Q: What does MACE-MPA-0+D3(BJ) (machine-learned potential) give for tetradymite-type Sb2SeTe2 [R-3m] (+3% biaxial strain in the (0001) plane, other dimensions held) (remark: without LO-TO splitting)?
A: The highest Γ-point phonon frequency is 171 1/cm.
As measured, unstrained Sb2SeTe2 (rhombohedral tetradymite-type, R-3m) has a highest zone-centre phonon of 168 cm⁻¹ (300 K, polarised micro-Raman).

Q: What does PBEsol+D3 give for boron thiophosphate (BPS4) [No. 23] (+2.4% (001) biaxial strain)?
A: The volume per atom is 20.7 Å³ per atom.
In the lab, unstrained BPS4 (I222) shows a volume of 22.15 Å³/atom (diffraction).

Q: What does PBE give for NiMnF4 [No. 65] (remark: without LO-TO splitting)?
A: The highest Γ-point phonon frequency is 423 1/cm.

Q: What does SevenNet-0 (machine-learned potential) give for Pb2TiSnO6 [Amm2]?
A: The K0 is 73 GPa.

Q: What does TPSS give for CuAgAs2S2 [No. 31]?
A: The density of states within about 0.4 eV of the Fermi energy is 0.089 states/eV per atom.

Task: estimate the PBE result for B3 beryllium telluride.
Answer: calculated minimum vertical band gap 3.643 eV
Experimentally, BeTe (F-43m) has a smallest direct gap of 4.1 eV (298 K).

Q: What does PET-OMat-S (machine-learned potential) give for Pd5CoFe2 [No. 123]?
A: The Voigt–Reuss–Hill shear modulus is 70.06 GPa, the Hill-averaged Young's modulus is 181.2 GPa, the elastic tensor component C11 is 263.0 GPa, the elastic tensor component C12 is 56.69 GPa, the elastic tensor component C13 is 117.5 GPa and the elastic tensor component C33 is 203.0 GPa.

Task: estimate the PBE result for CuAlTi2 [No. 123] (cell parameters taken from Ti2CoCu).
Answer: density of states within about 0.2 eV of the Fermi energy 0.902 states/eV per atom and mean magnitude of the group velocity on the Fermi surface 1.911 10⁵ m/s

Task: estimate the GLLB-SC result for α-gallium(III) oxide (+2% (0001) biaxial strain, out-of-plane dimension fixed).
Answer: calculated E_gap 4.31 eV
Measurements on unstrained Ga2O3 (α, corundum, R-3c) find a band gap of 5.1 eV.

Q: What does MS2 give for Pd2SrAs2 [No. 139]?
A: The calculated E_gap is 0.00 eV.
Experiment gives it a band gap of 0 eV (ThCr2Si2 type, collapsed tetragonal, a metal, no gap).

Q: What does PBE give for Al3InP2Sb2 [No. 160]?
A: The CBM effective mass is 0.09 m₀.

Q: What does PET-OMat-S (machine-learned potential) give for CsCl-type SiRu (+1.6% (001) biaxial strain, out-of-plane dimension fixed) (remark: without LO-TO splitting)?
A: The highest Γ-point phonon frequency is 203 1/cm.